Calculated properties

Task: estimate the DFT-PBEsol result for hexagonal InNaSe$_2$ in P$\bar{6}$m2, no. 187.
Answer: volume per atom 25.6 Å^3/atom
When InNaSe2 (R-3m) is measured, the volume is 23.79 Å³/atom (diffraction).

Q: What does DFT-PBEsol give for VP in P-6m2?
A: The volume per atom is 12.9 Å^3/atom.
Experiment gives VP (P63/mmc) a volume of 13.62 Å³/atom (diffraction).

Task: estimate the MS2 result for hexagonal TlY$_2$RbSe$_4$ in P$\bar{6}$m2, no. 187.
Answer: volume per atom 29.6 Å^3/atom

Q: What does SG4 give for InGa5NPSb4 in Pmm2?
A: The volume per atom is 24.2 Å^3/atom.

Task: estimate the PET-OMAD-S+D3(BJ) (machine-learned potential) result for triclinic Ag$_8$Te$_3$Se in P1, no. 1.
Answer: volume per atom 20.2 Å^3/atom

Q: What does DFT-PBEsol give for Al4Sb3As in R-3m?
A: The volume per atom is 21.7 Å^3/atom.

Q: What does MS-B86bl give for tetragonal Al$_3$Ni$_4$Ta$_2$Ge$_3$ in I4/mmm, no. 139?
A: The volume per atom is 13.4 Å^3/atom.

Q: What does MACE-MPA-0 (machine-learned potential) give for AuRh in P-6m2?
A: The volume per atom is 16.0 Å^3/atom.

Task: estimate the DFT-PBEsol result for SrMgC2O6 in R-3 (-2% biaxial strain in the (0001) plane).
Answer: volume per atom 11.3 Å^3/atom

Q: What does SevenNet-l3i5 (machine-learned potential) give for tetragonal Er$_2$SbO$_2$ in I4/mmm, no. 139?
A: The volume per atom is 19.4 Å^3/atom.

Q: What does PET-MAD-S 1.6 (machine-learned potential) give for NaNO3 in R32?
A: The volume per atom is 12.5 Å^3/atom.
Measurements on NaNO3 (R-3c) find a volume of 12.69 Å³/atom (diffraction).

Task: estimate the DFT-PBEsol result for monoclinic CaAl$_2$O$_4$ (calcium monoaluminate) in P2$_1$/m, no. 11 (-2.4% uniaxial strain along [100]).
Answer: volume per atom 10.2 Å^3/atom
When unstrained CaAl2O4 (P21/c) is measured, the volume is 12.76 Å³/atom (diffraction).